Calculated properties

According to evGW@r²SCAN, Ga$_2$Te$_5$ (Cmc2$_1$) has a calculated VBM–CBM gap of 1.52 eV. In the lab, Ga2Te5 (I4/m) shows a smallest direct gap of 1.36 eV (film, optical absorption corrected for scattering).
According to PBEsol, InGa$_5$P$_2$Bi$_4$ (P3m1) has an enthalpy of formation of 0.04 eV per atom.